First-principles data

Compound & Symmetry & Case & Functional & Remark & Result & expt. \\
\hline
CdSb & Pbca & - & DFT-r2SCAN & - & atomic volume 29.4 A^3/atom & volume = 28.46 Å³/atom (diffraction) \\
Na₆SbBi & P-6m2 & (11-20) surface plane, thickness t = 5.4 Å & PBE+D3 & - & calculated E_g (direct) 0.639 eV & - \\
Sc3InN4 & R-3m & (11-20) surface, 6.5 Å film & PET-MAD-S 1.6 (machine-learned potential) & - & surface energy σ 2.47 J m⁻² & - \\
SrPbHfTiO₆ & Pmm2 & - & PBEsol+U & doubtful & effective mass of electrons 0.84 m_e & - \\
chalcopyrite CuGaSe₂ & - & (1 1 0) surface plane, thickness t = 7.9 Å & DFT-PBEsol & - & EA 4.02 eV & CuGaSe2 (I-42d): electron affinity = 4 eV \\
NiCuAl & Imm2 & - & DFT (LDA) & - & DOS near E_F (about ±0.2 eV) 0.480 states/eV per atom; average band velocity magnitude at E_F 6.196 10⁵ m/s & - \\
In₇P₅As₂ & R3m & - & PET-OMat-S (machine-learned potential) & - & formation enthalpy -0.23 eV per atom & - \\
Li2ClF & P4/mmm & - & DFT-r2SCAN & - & average ε_∞ 2.439; long-wavelength refractive index n_∞ averaged over polarisation directions 1.562; extraordinary minus ordinary refractive index -0.035 & - \\
PtFe & R-3m & (10-10) surface, 4.7 Å film & MEAM (force field) & - & surface energy σ 2.53 J m⁻² & - \\
ordered In₀.₅Ga₀.₅O & P3m1 & nanosheet, 4L & PBE+D3(BJ) & doubtful & cleavage energy E_cl 0.34 J m⁻² & - \\
La₂Si₃N₄O₃ & P-42₁m & (1 0 0) surface plane, thickness t = 3.9 Å & DFT-r2SCAN & - & EA 1.48 eV & - \\
Ni2AuAlSb2 & R3m & - & MACE-MPA-0 (machine-learned potential) & - & elastic stiffness constant C44 32.34 GPa & - \\
orthorhombic ZnSiN₂ & Pna2₁ & (1 0 0) surface plane, thickness t = 13.1 Å & HSE06@PBE & - & valence band maximum below the vacuum level 6.57 eV & - \\
CdI2-type FeI₂ & - & nanosheet, 3L & rev-vdW-DF2 & not the ground state & net magnetic moment μ 1.33 μB per atom & - \\
TaAlCSi & R3m & Ag substituting for Al, 14.3% Ag & DFT-PBE & - & DOS near E_F (about ±0.4 eV) 0.305 states/eV per atom & - \\
TiCo₂Be & Fm-3m & (1 1 0) surface plane, thickness t = 7.9 Å & DFT-PBE & - & mean distance to the closest neighbouring atom 2.347 Å; film thickness (nucleus to nucleus) 6.128 Å; minimum nearest-neighbour distance 2.329 Å & - \\
ordered SrHf₀.₅Ti₀.₅O₃ & I4/m & - & PET-OMAD-S+D3(BJ) (machine-learned potential) & - & atomic volume 12.3 A^3/atom & - \\
ordered Mg₀.₅Zn₀.₅O & P3m1 & - & DFT-PBEsol & - & formation enthalpy -2.07 eV per atom & - \\
TaNb₂N₃ & P-6m2 & Nb_{Ta}⁰, 24-atom host supercell & DFT-PBEsol & - & DOS near E_F (about ±0.4 eV) 0.114 states/eV per atom & - \\
ZrTiSe2Te2 & Pm & - & optB86b-vdW & doubtful: it includes the strain energy of another functional's geometry & formation enthalpy -1.02 eV per atom & - \\
Cd2PCl & R3m & S substituting for Cl, under +2.4% of biaxial strain in the (0001) plane (on the ordered crystal's own axes), 1 in 7 & DFT-PBEsol & - & substitutional energy 0.20 eV & - \\
Mg₃SnSi₂N₆ & P31m & - & DFT-PBE & - & effective mass of electrons 0.21 m_e & - \\
GaAl₂ & Immm & (0 0 1) surface plane, thickness t = 4.3 Å & DFT-PBE & - & electron work function 4.31 eV & - \\
NbS₂ & - & V_{Nb}⁰ in a sheet, 36-atom supercell, S-rich conditions & DFT-r2SCAN & - & E_f 2.54 eV & - \\
FeCoSeTe & Pmm2 & nanosheet, number of layers: 1 & rev-vdW-DF2 & - & mean distance to the closest neighbouring atom 2.333 Å; thickness excluding van der Waals radii 2.963 Å; cell length a 3.711 Å; b-axis lattice constant 3.720 Å & - \\
fcc Sn & - & (1 1 1) surface plane, thickness t = 8.2 Å & DFT-PBEsol & - & surface energy σ 0.43 J m⁻² & Sn (I41/amd): mean surface energy = 0.68 J/m² (polycrystal) \\
Rb₃AgAu₂C₆N₆ & P-1 & - & revPBE & - & atomic volume 29.3 A^3/atom & - \\
ordered Ge₂.₅Si₀.₅N₄ & F-43m & V_{N}⁰ (next to 3 Ge and 1 Si), 28-atom host supercell & DFT-PBE & - & mean outward relaxation of the nearest neighbours around the defect 0.025 Å; maximum host-atom displacement Δr_max 0.079 Å & - \\
Fe₂PCl & P4mm & nanosheet, number of layers: 1 & PET-OMat-S (machine-learned potential) & doubtful: it includes the strain energy of another functional's geometry & formation enthalpy -0.15 eV per atom & - \\
ordered Al₀.₇₅In₀.₂₅P & P-43m & - & DFT-r2SCAN & - & atomic volume 21.7 A^3/atom & - \\
ordered In₀.₅Ga₀.₅As₀.₇₅Sb₀.₂₅ & R3m & Sn_{In} (next to 4 As), site fraction 1/8 & DFT-r2SCAN & doubtful: it includes the strain energy of another functional's geometry & substitutional energy 1.02 eV & - \\
TaPbS₂ & P6₃/mmc & (11-20) surface plane, thickness t = 8.2 Å & DFT (LDA) & - & mean distance to the closest neighbouring atom 2.503 Å; film thickness (nucleus to nucleus) 6.736 Å; minimum nearest-neighbour distance 2.336 Å & - \\